DFT results

PBE+U run on orthorhombic Ag2FeMn3O8 (Pmc2_1, No. 26) finished: a = 2.955 angstrom, cell parameter along the b axis = 10.93 angstrom, unit-cell edge length c = 9.489 angstrom
DFT (PBEsol) run on Sc2O3 (R-3c), -1% uniaxial strain along [1-100] finished: atomic volume = 11 Å3/atom [lab value: unstrained Sc2O3 (Ia-3): volume 11.92 Å³/atom (diffraction)]
DFT (PBE) run on orthorhombic WMoGeSi3 (Amm2, No. 38), -1.5% strain applied along the [001] axis finished: maximum first-shell bond length around tungsten = 2.677 angstrom, average Poisson strain = 0.268 %
DFT (PBEsol) run on trigonal PdCo2 (P-3m1, No. 164) finished: magnetization M = 1.2 μB/atom
PBE+D3 run on 8H-SiC, +1.6% equibiaxial strain in (0001), other strain components zero finished: CBM effective mass = 0.38 m_e [lab value: unstrained SiC (α, P63mc): electron mass 0.6 m_e (averaged effective mass)]
MACE-MPA-0 (machine-learned potential) run on monoclinic NbMoPt2 (Pm, No. 6), +2% equibiaxial strain in (001), other strain components zero finished: elastic strain energy = 18.70 meV per atom, half-trace of the in-plane stress tensor (compression negative) = 8.831 GPa
DFT-LDA run on monoclinic WAs2O7 (P2_1/c, No. 14), +0.8% (010) biaxial strain finished: maximum first-shell bond length around arsenic = 2.335 angstrom, perpendicular strain ε_⊥ along the (010) normal = -1.028 %
DFT (PBE) run on tetragonal La2ScTiO6 (P4/mmm, No. 123), at a pressure of 8 GPa (remark: doubtful) finished: max. atomic spin moment m_s = 0.150 μ_B
PET-OMAD-S+D3(BJ) (machine-learned potential) run on trigonal ScCu2InO4 (P-3m1, No. 164), -3% (0001) biaxial strain finished: elastic strain energy = 15.96 meV per atom, half-trace of the in-plane stress tensor (compression negative) = -6.908 GPa
DFT (PBE) run on hexagonal LaY (P-6m2, No. 187), +3.6% equibiaxial strain in (0001), other strain components zero (remark: doubtful) finished: elastic strain energy = 22.17 meV per atom
PET-MAD-S 1.6 (machine-learned potential) run on monoclinic ZrTaSi2 (P2_1/m, No. 11) finished: E_f = -0.7 eV atom⁻¹
DFT (PBEsol) run on WTe2, sheet, ε_yy = +1.6%, other strain components zero, y in-plane and ⊥ shortest lattice vector finished: electron affinity χ = 3.7 eV